First-principles data

According to HSE06 hybrid DFT, Ba3 Ca1 O6 Sr2 (space group No. 5) has a unit cell dimension a of 6.516 Å, a unit-cell edge length b of 11.24 Å, a unit-cell parameter c of 6.453 Å, a ρ of 5.377 g/cc, a mean NN distance of 2.535 Å and an interaxial angle β in the conventional cell of 109.1 deg.
According to HSE06 hybrid DFT, Ag2 Ba1 S3 Se1 Si1 (space group No. 8) has a unit cell dimension a of 8.226 Å, a unit-cell edge length b of 9.608 Å, a unit-cell parameter c of 6.330 Å, a ρ of 4.795 g/cc and a mean NN distance of 2.401 Å.
At the r2SCAN meta-GGA level, Al1 O6 Sc1 Zn3 (space group No. 160) shows a unit cell dimension a of 3.222 Å, a unit-cell parameter c of 41.21 Å, a ρ of 4.895 g/cc, a mean NN distance of 1.946 Å, a minimum first-shell distance around Al of 1.860 Å and a largest Al–ligand distance in the first coordination shell of 1.887 Å.
According to DFT (PBEsol), KRuBi2O6 (space group R3) (-3.6% biaxial strain in the (0001) plane) has a unit cell dimension a of 5.559 Å, a unit-cell parameter c of 16.38 Å, a ρ of 7.436 g/cc, a mean NN distance of 2.063 Å, a minimum first-shell distance around Bi of 2.175 Å and a largest Bi–ligand distance in the first coordination shell of 2.523 Å.
At the HSE06+D3 level, C$_{18}$H$_{12}$N$_4$ (space group No. 2) (under 1 GPa) shows a unit cell dimension a of 6.298 Å, a unit-cell edge length b of 7.307 Å, a unit-cell parameter c of 7.910 Å, a ρ of 1.386 g/cc, a mean NN distance of 1.139 Å and a minimum first-shell distance around H of 1.080 Å. Measurements on C18H12N4 (P-1) find a = 6.389, b = 7.608, c = 8.311 Å (single crystal, 295 K, single-crystal X-ray diffraction, on the paper's own axes).
At the HSE06+D3 level, IF5 (space group Cmc21) shows a unit cell dimension a of 6.654 Å, a unit-cell edge length b of 7.169 Å, a unit-cell parameter c of 8.543 Å, a ρ of 3.617 g/cc, a mean NN distance of 1.863 Å and a minimum first-shell distance around F of 1.817 Å. When IF5 (C2/c) is measured, the density is 3.75 g/cm³ (273 K).
At the r2SCAN meta-GGA level, C4 Ti3 V1 (space group No. 65) shows a unit cell dimension a of 6.065 Å, a unit-cell edge length b of 8.558 Å, a unit-cell parameter c of 3.028 Å, a ρ of 5.127 g/cc and a mean NN distance of 2.126 Å.
At the r2SCAN meta-GGA level, Au3 Cu2 La2 (space group No. 12) (under 3 GPa) shows a unit cell dimension a of 10.07 Å, a unit-cell edge length b of 4.147 Å, a unit-cell parameter c of 7.267 Å, a ρ of 11.66 g/cc, a mean NN distance of 2.768 Å and a minimum first-shell distance around Cu of 2.698 Å.
At the r2SCAN meta-GGA level, SrCuTeO6 (space group P312) shows a unit cell dimension a of 5.097 Å, a unit-cell parameter c of 5.426 Å, a ρ of 5.098 g/cc and a mean NN distance of 1.990 Å.
At the r2SCAN meta-GGA level, HfCo4Ge6 (space group I-42m) (+0.5% uniaxial strain along [110]) shows a unit cell dimension a of 6.143 Å, a unit-cell parameter c of 8.520 Å, a ρ of 8.781 g/cc, a mean NN distance of 2.338 Å, a minimum first-shell distance around Hf of 2.777 Å and a largest Hf–ligand distance in the first coordination shell of 3.456 Å.
According to r2SCAN meta-GGA, Lu1 O4 Ta1 (space group No. 36) (+1% axial strain in the [001] direction) has a unit cell dimension a of 3.812 Å, a unit-cell edge length b of 15.28 Å, a unit-cell parameter c of 5.414 Å, a ρ of 8.847 g/cc, a mean NN distance of 1.996 Å and a minimum first-shell distance around Ta of 1.862 Å. Experimentally, unstrained Lu1 O4 Ta1 (phase not stated) has a density of 9.75 g/cm³.
At the r2SCAN meta-GGA level, Ag4 S5 Te1 (space group No. 87) (under 5 GPa) shows a unit cell dimension a of 8.369 Å, a unit-cell parameter c of 5.228 Å, a ρ of 6.524 g/cc, a mean NN distance of 2.587 Å, a minimum first-shell distance around Ag of 2.582 Å and a largest Ag–ligand distance in the first coordination shell of 2.723 Å.
According to r2SCAN meta-GGA, Ba1 Na6 Sb1 (space group No. 166) has a unit cell dimension a of 5.379 Å, a unit-cell parameter c of 35.79 Å, a ρ of 2.206 g/cc and a mean NN distance of 3.341 Å.
According to r2SCAN meta-GGA, Ni1 O2 Rb3 (space group No. 136) (+2.25% axial strain in the [110] direction) has a unit cell dimension a of 6.357 Å, a unit-cell parameter c of 7.201 Å, a ρ of 3.963 g/cc, a mean NN distance of 2.303 Å, a minimum first-shell distance around O of 1.752 Å and a largest O–ligand distance in the first coordination shell of 1.765 Å.
At the r2SCAN meta-GGA level, Bi1 S3 Sb3 Te3 (space group No. 44) (under 6 GPa) shows a unit cell dimension a of 3.687 Å, a unit-cell edge length b of 5.681 Å, a unit-cell parameter c of 24.22 Å, a ρ of 6.895 g/cc, a mean NN distance of 2.782 Å and a minimum first-shell distance around Te of 2.840 Å.
At the r2SCAN+D3(BJ) level, NbW3SSe7 (space group P3m1) (at 4.5 GPa) shows a unit cell dimension a of 3.274 Å, a unit-cell parameter c of 24.66 Å, a ρ of 8.915 g/cc, a mean NN distance of 2.509 Å, a minimum first-shell distance around Nb of 2.549 Å and a largest Nb–ligand distance in the first coordination shell of 2.550 Å.